Calculated properties

| Compound | Symmetry | Case | Theory | Remark | Result | measured |
|---|---|---|---|---|---|---|
| CdSb4Te4 | P-3m1, No. 164 | - | HSE06 with spin-orbit coupling | - | band gap by HSE06 with spin-orbit coupling 0.11 eV; inversion energy by HSE06 (negative if inverted) -0.38 eV | - |
| CuPd5V3 | Imm2, No. 44 | - | r2SCAN | - | bulk modulus 171 GPa | - |
| Al3O6Sb | Cmc21, No. 36 | - | r2SCAN+rVV10 | - | density 4.30 g/cm³; energy above competing phases 16 meV/atom; cohesive energy 5.99 eV/atom | - |
| BiCuNi2O6 | Pc, No. 7 | - | r2SCAN+U+rVV10 | - | volume 10.3 Å³/atom | - |
| BFe3Mn3Si2 | P-62m, No. 189 | - | r2SCAN | - | bulk modulus 161 GPa | - |
| InNi3 | P63/mmc, No. 194 | - | PBEsol | the magnetic order is undecided | largest atomic moment 0.19 μB; magnetisation 0.12 T; size of the spin polarisation at Fermi level 64 %; lead of parallel spins over the best other order 1 meV per magnetic atom | - |
| Al3B | P2/m, No. 10 | - | r2SCAN | - | formation energy 0.02 eV/atom | - |
| IrSF | Pmn21 | - | r2SCAN+rVV10 | - | density 9.20 g/cm³; energy above competing phases 98 meV/atom; cohesive energy 4.76 eV/atom | - |
| BaCo4Pt2 | C2/m, No. 12 | - | r2SCAN | the magnetic order is undecided | largest atomic moment 1.99 μB; magnetisation 0.70 T; size of the spin polarisation at Fermi level 56 %; lead of parallel spins over the best other order 0.0 meV per magnetic atom | - |
| Al2C3Mn2 | R-3m, No. 166 | double counting: fixed, bands: r2scan, kelvin: 600 | r2SCAN+DMFT at 600 K with a fixed double counting, paramagnetic | - | paramagnet's gap by DMFT 0.0 eV; paramagnet's largest lasting local moment along one axis by DMFT 0.59 μB; largest instantaneous local moment along one axis by DMFT 1.97 μB | - |
| (010)-oriented B2LaNi2Rh5 surface | Cmmm, No. 65 | - | PBEsol | - | surface energy 2.09 J/m2 | - |
| Ag4MnSO3 | P-3m1 | - | r2SCAN+rVV10 | - | formation energy -0.61 eV/atom | - |
| lithium ozonide | P42nm, No. 102 | - | r2SCAN+rVV10 | - | formation energy -0.64 eV/atom | - |
| YIn3O3 | Cmc21 | - | r2SCAN | - | formation energy -2.00 eV/atom | - |
| Ca3Cu4Ti3 | Amm2, No. 38 | - | r2SCAN | - | largest atomic moment 0.07 μB; magnetisation 0.00 T; size of the spin polarisation at Fermi level 0.00 %; lead of parallel spins over the best other order 6 meV per magnetic atom | - |
| Fe2MnSn | Cmcm, No. 63 | - | r2SCAN | - | largest atomic moment 3.46 μB; magnetisation 1.72 T; size of the spin polarisation at Fermi level 49 %; lead of parallel spins over the best other order 14 meV per magnetic atom | Fe2MnSn (P63/mmc): saturation moment per atom = 1.468 μB (polycrystal, 10 K) |